DFT results

Crystal	Space group	experimental value	Functional	Remark	Result
alpha-CoV2O6	C2/m	ordered moment = 4.77 μB (for Co, including a large orbital part, at 4 K, by neutron diffraction, on a powder), saturation moment per atom = 0.5 μB (powder, in a saturating field, 2 K, SQUID-VSM)	DFT (r2SCAN)	the magnetic order is undecided	largest local moment 2.48 μ_B; saturation magnetization 0.00 T; energetic preference for ferromagnetism over the lowest-lying alternative ordering 0.0 meV per magnetic atom
VReCl6	P-31m	-	DFT (r2SCAN)	-	net magnetization 0.00 μ_B/atom
Be3BrF5	P1	-	hybrid DFT (HSE06)	-	calculated electronic band gap 7.12 eV
CaYFeTe4	Pmm2	-	DFT (r2SCAN)	-	density 4.91 g/cm³; energy above the lowest-energy combination of other phases 115 meV/atom; energy of cohesion 3.93 eV/atom; density of states at the Fermi level 0.10 per eV per atom
Rb2Ac2ZnTe5	C2/m	-	r²SCAN+rVV10	-	formation energy per atom -1.49 eV/atom
CaAu5Si	P4/mmm	-	DFT (r2SCAN)	-	elastic shear modulus 9 GPa; Young's modulus (Y) 26 GPa
Mg2TiTcO6	R3	-	r²SCAN+U	-	largest local moment 1.63 μ_B; saturation magnetization 0.00 T; energetic preference for ferromagnetism over the lowest-lying alternative ordering -20 meV per magnetic atom
Cr2O3	R-3c	band gap = 3.3 eV (crystalline)	hybrid DFT (HSE06)	-	E_g^HSE06 4.52 eV